Calculated properties

crystal; space group; system; functional; remark; result; measured
LaAgO3; Ama2; on the lattice of LaCuO3; MS2; -; theoretical minimum direct band gap 2.010 eV; -
Pd₃TaTi₄; P4/mmm; -; r2SCAN; -; "mass density 8.977 g/cc; average nearest-neighbor distance 2.781 Å; cell length a 2.885 Å; c-axis lattice parameter 15.37 Å; mean Ta-site bond distance (CN = 12) 2.899 Å"; -
GaBNP; P3m1; -; r2SCAN; -; average volume per atom 12.1 A^3/atom; -
HfSnSSe₃; Cm; -; TASK; -; theoretical bandgap energy 1.09 eV; -
Pd₂LaAs₂; Fmmm; -; HSE06; -; "electronic density of states near the Fermi level (within about 0.4 eV) 0.245 states/eV per atom; maximum zone-centre vibrational frequency of the computational cell 249.3 cm^-1"; -
PtSnZrSe₆; Cm; -; r2SCAN+D3(BJ); -; average volume per atom 24.2 A^3/atom; -
Al5As2Sb3; R-3m; -; HSE12; -; average volume per atom 21.0 A^3/atom; -
Co₂SrGe₂; I4/mmm; -; BLYP; -; electronic density of states near the Fermi level (within about 0.2 eV) 0.520 states/eV per atom; -
Ga₄NAs₂Sb; I4̄2m; at p = 0.5 GPa; MACE-MPA-0 (machine-learned potential); without LO-TO splitting; ω_max(Γ) 344 cm^-1; -
ordered Ta₀.₅Nb₀.₅Co₃; P4/mmm; -; r2SCAN+rVV10; -; theoretical bandgap energy 0.00 eV; -
InB₄P₃As₂; R3m; at p = 6 GPa; r2SCAN; -; electronic density of states near the Fermi level (within about 0.2 eV) 0.141 states/eV per atom; -
Al₄NPAs₂; P4̄2m; -; GFN1-xTB (tight binding); -; "shear modulus (VRH average) 29.07 GPa; VRH Young's modulus 76.92 GPa; elastic stiffness constant C11 103.1 GPa; elastic stiffness constant C12 59.02 GPa; elastic stiffness constant C13 56.80 GPa; elastic stiffness constant C33 100.7 GPa"; -
RhW; Pmma; -; SCAN+rVV10; doubtful: it includes the strain energy of another functional's geometry; ΔEf -0.16 eV per atom; -
Zn₃Zr₄Hf; P4/mmm; -; PET-OMat-S (machine-learned potential); -; "shear modulus (VRH average) 40.10 GPa; VRH Young's modulus 106.3 GPa; elastic stiffness constant C11 140.0 GPa; elastic stiffness constant C12 73.77 GPa; elastic stiffness constant C13 92.44 GPa; elastic stiffness constant C33 119.5 GPa"; -
WYMgSrO₆; Cm; constrained to the CaMgYWO₆ lattice; r2SCAN; without LO-TO splitting; ω_max(Γ) 806 cm^-1; -
TaZrK₂O₆; Fm3̄m; -; MS2; -; average volume per atom 13.7 A^3/atom; -
Pd3Ge; I4/mcm; -; HSE06; -; ΔEf -0.59 eV per atom; -
Zn₆CdTe₇; R3m; -; PBEsol; -; lowest zone-centre optic mode frequency (negative when imaginary) 21.27 cm^-1; -
InCuSn₂; P4/mmm; -; revTPSS; -; theoretical bandgap energy 0.00 eV; -
ZnNiSi; P4₂/mmc; -; SevenNet-0 (machine-learned potential); -; average volume per atom 14.2 A^3/atom; -
Zn₂Ag₂Ca; I4/mmm; -; r2SCAN; without LO-TO splitting; ω_max(Γ) 209 cm^-1; -
Ru₂VSi; P4/mmm; -; PET-MAD-S 1.6 (machine-learned potential); -; "elastic stiffness constant C44 115.8 GPa; Poisson's ratio from the Hill-averaged bulk and shear moduli 0.291; speed of sound (longitudinal, polycrystalline) 6.429 km s⁻¹; polycrystalline transverse sound velocity 3.492 km s⁻¹; Debye temperature ΘD from the average sound velocity 495.4 K"; -
A15 Fe; Pm-3n; +2.4% biaxial strain in the (001) plane; PBEsol+SOC; -; "electronic density of states near the Fermi level (within about 0.2 eV) 1.140 states/eV per atom; maximum absolute site-resolved orbital moment m_orb 0.049 Bohr magnetons"; -
AlRhRuTa; I4̄m2; -; HSE06; -; average volume per atom 14.5 A^3/atom; -
NbGaO₄; F4̄3m; -; LAK; -; average volume per atom 25.9 A^3/atom; NbGaO4 (C2): volume = 12.59 Å³/atom (diffraction)
VTaP2; P-3m1; -; HSE06; -; "electronic density of states near the Fermi level (within about 0.2 eV) 0.326 states/eV per atom; mean carrier speed at the Fermi energy 3.218 10⁵ m/s"; -
AuPdPtHf; I4̄m2; -; HSE06; -; "elastic stiffness constant C13 157.7 GPa; elastic stiffness constant C33 305.2 GPa; elastic stiffness constant C44 104.6 GPa; Poisson's ratio from the Hill-averaged bulk and shear moduli 0.315; speed of sound (longitudinal, polycrystalline) 4.305 km s⁻¹; polycrystalline transverse sound velocity 2.238 km s⁻¹"; -
Tc₂CaO₈; P3̄m1; -; rVV10; -; theoretical minimum direct band gap 3.090 eV; -
zinc-blende Si₀.₅Ge₀.₅; F4̄3m; uniaxial strain ∥ [110]: +0.75%; MS2; -; average volume per atom 21.5 A^3/atom; -
ordered Mg₀.₅Zn₀.₅Se; R3m; -; r2SCAN; -; harmonic average of the effective mass of holes over crystal directions 0.378 mₑ; -
Cs2PtI6; Fm-3m; -; PBEsol; -; average volume per atom 39.9 A^3/atom; volume = 40.73 Å³/atom (diffraction)
Ba2AsP7; P1; -; PBEsol; without LO-TO splitting; ω_max(Γ) 455 cm^-1; -